Task: estimate the PBEsol result for TaIrZn (space group Imm2) (in the TaIrAu lattice).
Answer: density of states N(E) averaged over approximately E_F ± 0.2 eV 0.709 states/eV per atom, average v_F 3.800 10⁵ m/s, direction-averaged Drude plasma frequency 4.506 eV and directionally averaged resistivity–mean free path product 10.62 10⁻¹⁶ Ω m²

Q: What does MS2 give for GaAlPSb (space group Pmm2) (+3% biaxial strain parallel to (010)) (remark: doubtful: the gap is so narrow that the bands may be crossed or inverted)?
A: The computed band gap E_g is 0.11 eV.

Q: What does r2SCAN give for In5AlGa2N8 (space group Cm)?
A: The cell volume per atom is 13.8 Å³ per atom.

Task: estimate the HSE06 result for 4H-tin diselenide.
Answer: computed smallest valence-to-conduction band gap at the same k-point 1.408 eV
Experiment gives SnSe2 (CdI2 type (C6), P-3m1) a smallest direct gap of 1.62 eV (direct transition, optical absorption).

Task: estimate the r2SCAN+SOC result for Ta2NbCN2 (space group Pm).
Answer: heat of formation -1.02 eV per atom

Q: What does LDA give for half-Heusler TaFeSb (+1.6% biaxial strain parallel to (111))?
A: The computed band gap E_g is 0.81 eV.
In experiments on unstrained TaFeSb (F-43m), the band gap is 0.53 eV (room-temperature FTIR reflectance).

Task: estimate the HSE06 result for ScPt2Ga (space group I4/mmm).
Answer: computed band gap E_g 0.00 eV

Task: estimate the LDA result for Ca3PtO4 (space group I4/mmm).
Answer: heat of formation -2.57 eV per atom